PBE predicts that diaspore (AlO(OH)) [Pnma] has a bulk modulus of 142 GPa. Measurements on AlO(OH) (Pnma) find a bulk modulus of 145.3 GPa (ultrasonics by Haussühl).
optB86b-vdW predicts that Ta2AlC MAX phase [P63/mmc] has a bulk modulus of 200 GPa. Measurements on Ta2AlC (P63/mmc) find a bulk modulus of 251 GPa (MAX phase).
vdW-DF-cx predicts that chromium monoarsenide (CrAs) [No. 62] has a bulk modulus of 99 GPa.
HSEsol predicts that rock-salt ytterbium(II) selenide has a bulk modulus of 53 GPa. In the lab, it shows a bulk modulus of 61 GPa.
BLYP gives alpha-chromium metal a bulk modulus of 162 GPa. In the lab, Cr (Im-3m) shows a bulk modulus of 152.3 GPa (bcc, 298 K, derived from single-crystal elastic constants).
vdW-DF3-opt2 predicts that matlockite-type BaClF [P4/nmm] has a bulk modulus of 48 GPa. Measurements on BaClF (P4/nmm) find a bulk modulus of 44 GPa (single crystal, 298 K, ultrasonic pulse echo and Brillouin scattering).
r2SCAN+rVV10, Reuss's bound at 300 K gives rock-salt rubidium chloride a bulk modulus of 16 GPa. In the lab, it shows a bulk modulus of 16.2 GPa (304 K).
PBE, Reuss's bound, as under hydrostatic pressure gives triclinic copper(II) tungstate [No. 2] a bulk modulus of 36 GPa. As measured, it has a bulk modulus of 139 GPa.
AFQMC, under hydrostatic pressure predicts that rock-salt sodium iodide (r2SCAN+rVV10 optimized structure) (remark: in a supercell of 8 atoms, carried to the infinite crystal by the RPA) has a bulk modulus of 18 GPa. When NaI (Fm-3m) is measured, the bulk modulus is 15.1 GPa (rocksalt, 293 K).
HSEsol predicts that dimorphite (tetraarsenic trisulfide) [No. 62] has a bulk modulus of 6 GPa. In experiments on it, the bulk modulus is 17 GPa (dimorphite, static compression).
rev-vdW-DF2 gives wurtzite cadmium(II) sulfide [No. 186] a bulk modulus of 57 GPa. Measurements on it find a bulk modulus of 64.3 GPa.
BLYP predicts that bcc Fe [Im-3m] has a bulk modulus of 169 GPa. Experimentally, it has a bulk modulus of 160 GPa (approximate).
PBEsol, Reuss's bound at 300 K, on the crystal relaxed again in that predicts that TbN [Fm-3m] has a bulk modulus of 166 GPa. In the lab, TbN (Fm-3m) shows a bulk modulus of 176 GPa (high-pressure X-ray powder diffraction to 43 GPa).
vdW-DF2 predicts that W5B21 [No. 176] has a bulk modulus of 258 GPa.
LAK gives BaCrO4 [Pnma] a bulk modulus of 58 GPa. Measurements on it find a bulk modulus of 53 GPa (high-pressure X-ray diffraction in methanol-ethanol).
OFR2 predicts that molybdenum (Mo) has a bulk modulus of 278 GPa. Experiment gives it a bulk modulus of 273 GPa (bcc, powder, 300 K, synchrotron XRD in diamond anvil cell).
revTPSS predicts that YAB (yttrium aluminum borate) [No. 155] has a bulk modulus of 194 GPa.
PET-MAD, Reuss's bound at 300 K, on a structure that the potential relaxed and DFT didn't predicts that hexagonal tantalum diboride has a bulk modulus of 243 GPa. Experiment gives it a bulk modulus of 336.3 GPa (AlB2-type hexagonal, powder, equation of state from high-pressure X-ray diffraction).
vdW-DF2 gives NaCl-type hafnium monocarbide a bulk modulus of 217 GPa. In experiments on it, the bulk modulus is 241 GPa (298 K).
PBE+U predicts that Ni3P [I-4] has a bulk modulus of 165 GPa. When it is measured, the bulk modulus is 195 GPa (schreibersite, 298 K, isothermal, third-order Birch-Murnaghan fit, powder and single-crystal data, synchrotron XRD compression).
HSEsol gives cobalt(II) carbonate (CoCO3) [No. 167] a bulk modulus of 142 GPa. Measurements on it find a bulk modulus of 125 GPa (calcite structure, powder, 300 K, high-pressure energy-dispersive XRD).
BEEF-vdW, Reuss's bound, as under hydrostatic pressure predicts that portlandite (hydrated lime) has a bulk modulus of 17 GPa. As measured, Ca(OH)2 (P-3m1) has a bulk modulus of 39.6 GPa (trigonal portlandite (brucite group), single crystal, Brillouin spectroscopy).
B3LYP gives perovskite potassium trifluorozincate [No. 221] a bulk modulus of 75 GPa. Experiment gives KZnF3 (Pm-3m) a bulk modulus of 79.97 GPa (cubic perovskite, 295 K, adiabatic, from single-crystal elastic constants, ultrasonic pulse).
BEEF-vdW gives manganese bismuth telluride (Bi2MnTe4) [No. 166] a bulk modulus of 18 GPa.
revPBE gives C15 CaAl2 [No. 227] a bulk modulus of 54 GPa. In the lab, it shows a bulk modulus of 47 GPa.
B3LYP, Reuss's bound, as under hydrostatic pressure predicts that dolomite calcium magnesium dicarbonate has a bulk modulus of 88 GPa. In experiments on CaMg(CO3)2 (R-3), the bulk modulus is 94.9 GPa (dolomite, ordered, single crystal, ultrasonic).
PBEsol, Reuss's bound at 300 K, on the crystal relaxed again in that predicts that Ta4AlC3 MAX phase has a bulk modulus of 242 GPa. Measurements on it find a bulk modulus of 261 GPa (high-pressure X-ray diffraction).
RPBE predicts that hcp dysprosium [No. 194] has a bulk modulus of 39 GPa. Measurements on it find a bulk modulus of 38.4 GPa (298 K, isothermal).
PET-OMat, Reuss's bound at 300 K, on a structure that the potential relaxed and DFT didn't predicts that H-phase Ti2CS has a bulk modulus of 176 GPa. As measured, Ti2CS (P63/mmc) has a bulk modulus of 191 GPa (powder, 298 K, high-pressure XRD).
r2SCAN predicts that europium difluoride (EuF2) [No. 225] has a bulk modulus of 77 GPa. Experiment gives it a bulk modulus of 64.4 GPa (fluorite, 300 K, adiabatic, ultrasonic pulse).
vdW-DF2 gives calcite-type manganese(II) carbonate a bulk modulus of 94 GPa. Experiment gives it a bulk modulus of 107 GPa (calcite structure, powder, 300 K, high-pressure energy-dispersive XRD).
LAK predicts that cadmium(II) telluride (CdTe) has a bulk modulus of 36 GPa. Measurements on it find a bulk modulus of 42 GPa (cubic ZnS type, mean cation polyhedral modulus, equals crystal's by symmetry).